tetragonal HgIn₂Te₄ [P-42m, #111] | PET-OMAD-S (machine-learned potential) | highest Gamma-point phonon wavenumber of the calculated cell: 173.8 cm^-1
RuAl2 [I4/mmm], +0.75% uniaxial strain along [001] | PET-OMAD-S (machine-learned potential) (remark: without LO-TO splitting) | highest Γ-point phonon frequency: 423 cm^-1
orthorhombic MnCo₂Pb₃ [Cmmm, #65], at the lattice parameters of MnCo₂Sn₃ | r2SCAN | magnetic moment per atom: 1.0 μB/atom
monoclinic ordered V₅In₀.₅Ga₀.₅ [C2/m, #12] | MACE-MPA-0 (machine-learned potential) | polycrystalline transverse sound velocity: 2.950 km s⁻¹ | θD from elastic constants: 406.7 K
Mg2Sn4S5Se [Pmm2] | HSE06 | calculated bandgap: 0.3 eV
trigonal Mg₂Y₃In [P-3m1, #164] | HSE06 | formation energy: -0.3 eV atom⁻¹
tetragonal ordered AlAs₀.₈Sb₀.₂ [I-4m2, #119], uniaxial strain ∥ [001]: +0.5% | r2SCAN | E(ε) − E(0): 0.140 meV per atom | stress along the uniaxial loading direction (positive for tension): 0.380 GPa
tetragonal Nb₂TaMo₃ [P4mm, #99] | PBEsol | lowest q = 0 optical phonon frequency ν_opt (minus sign if imaginary): 78.81 cm^-1 | 300 K lattice-scattering resistivity in the basal plane: 4.876 micro-ohm cm | phonon-limited electrical resistivity ρc at 300 K: 7.274 micro-ohm cm | λ: 0.270 | electron MFP at 300 K: 15.10 nm
tetragonal VCu₂Zn [P4/mmm, #123] | r2SCAN | mean atomic volume: 12 Å3/atom
orthorhombic GaAlPBi [Pmm2, #25] | r2SCAN (remark: without LO-TO splitting) | highest Γ-point phonon frequency: 383 cm^-1
monoclinic AcZn₂PAs₃N [Cm, #8] | EV93 | direction-averaged hole mass mh (harmonic mean): 0.481 m₀
rhombohedral RbCrTe₂ [R3m, #160] | HSE06 | calculated bandgap: 0.8 eV
orthorhombic Mo₂Pt₃Ag₃ [Amm2, #38] | MVS | calculated bandgap: 0.0 eV
orthorhombic SrPd₂Pt₂Ag [Imm2, #44] | HISS | calculated bandgap: 0.0 eV
tetragonal Bi₂OS₂ [P4/nmm, #129] | rVV10 | calculated lowest direct band-gap energy E_dir: 0.930 eV; vs lab value: optical gap = 0.99 eV (from a Tauc plot that assumes a direct transition, at an unstated temperature, by diffuse reflectance, on a powder)
orthorhombic BaO₃ [Aea2, #41], under 10 GPa | PBEsol | lowest q = 0 optical phonon frequency ν_opt (minus sign if imaginary): -59.48 cm^-1 | orientationally averaged electronic relative permittivity εr,∞: 3.527 | mean long-wavelength refractive index: 1.878
orthorhombic B₃As₂Sb [Imm2, #44], (010)-plane biaxial strain: +2.4% | PBEsol (remark: without LO-TO splitting) | highest Γ-point phonon frequency: 661 cm^-1
rhombohedral ordered Cd₀.₄Mg₀.₄Zn₀.₂Se [R3m, #160] | PET-MAD-S 1.6 (machine-learned potential) | compression modulus: 50 GPa
monoclinic ordered Cs₀.₅Rb₀.₅LiSnS₂ [Cm, #8] | HSE06 (remark: doubtful: it relaxed to a cell whose proportions differ from the given one's by over 8%) | formation energy: -1.0 eV atom⁻¹
PtSb2 [Fm-3m] | r2SCAN | cell length a: 6.597 Å | D_calc: 10.14 g cm⁻³ | ⟨dNN⟩: 2.857 Å; vs lab value: PtSb2 (Pa-3): density = 10.964 g/cm³ (300 K)
cubic Rb₂PtF₆ (rubidium hexafluoroplatinate(IV)) [Fm-3m, #225] | PBEsol | lowest q = 0 optical phonon frequency ν_opt (minus sign if imaginary): 48.05 cm^-1
zircon-type lanthanum vanadate, under 4.5 GPa | r2SCAN | calculated bandgap: 3.5 eV; vs lab value: LaVO4 (monoclinic monazite, P21/c) at ambient pressure: band gap = 3.5 eV (powder)
CaCrF6 [R-3] | SevenNet-0 (machine-learned potential) | mean atomic volume: 17 Å3/atom; vs lab value: volume = 14.54 Å³/atom (diffraction)
tetragonal MgLiCuSnSe₄ [I-4, #82] | rSCAN (remark: doubtful: it includes the strain energy of another functional's geometry) | mixing enthalpy with respect to I-4 MgCu₂SnSe₄ and I-4 MgLi₂SnSe₄: 7.835 meV per atom
tetragonal Na₂AsF₅ [I4mm, #107] | r2SCAN | lowest q = 0 optical phonon frequency ν_opt (minus sign if imaginary): -110.8 cm^-1
tetragonal SrIr₂Si₂ [I4/mmm, #139] | PBEsol | electronic density of states near the Fermi level (within about 0.2 eV): 0.277 states/eV per atom | VRH shear modulus G: 93.51 GPa | isotropic Young's modulus in the Voigt–Reuss–Hill (VRH) scheme: 224.8 GPa | elastic stiffness c11: 286.4 GPa | elastic stiffness c12: 109.0 GPa | elastic stiffness c13: 63.48 GPa
hexagonal K₃P (potassium phosphide) [P6₃/mmc, #194], (0001)-plane biaxial strain: +2.4% | r2SCAN | E(ε) − E(0): 4.698 meV per atom | average in-plane normal stress (+ tensile, − compressive): 0.887 GPa
cubic Na₈Se₃O [Pm-3m, #221] | PBEsol | mean atomic volume: 23 Å3/atom
tetragonal ordered Pd₃AuMg₁.₅Cd₀.₅ [I4mm, #107], at the lattice parameters of Pd₆Au₂Zn₃Cd | rev-vdW-DF2 | calculated bandgap: 0.0 eV
Ta3Al2Si4 [C2], on the lattice of Mo3Al2Si4 | revTPSS | electronic density of states near the Fermi level (within about 0.2 eV): 0.171 states/eV per atom
tetragonal Ga₄BAs₅ [I-4m2, #119] | HSE06 | calculated lowest direct band-gap energy E_dir: 1.213 eV
orthorhombic Mg₃Pd₃Zn₂ [Immm, #71] | HSE06 (remark: doubtful: it relaxed to a cell whose proportions differ from the given one's by over 8%) | calculated bandgap: 0.0 eV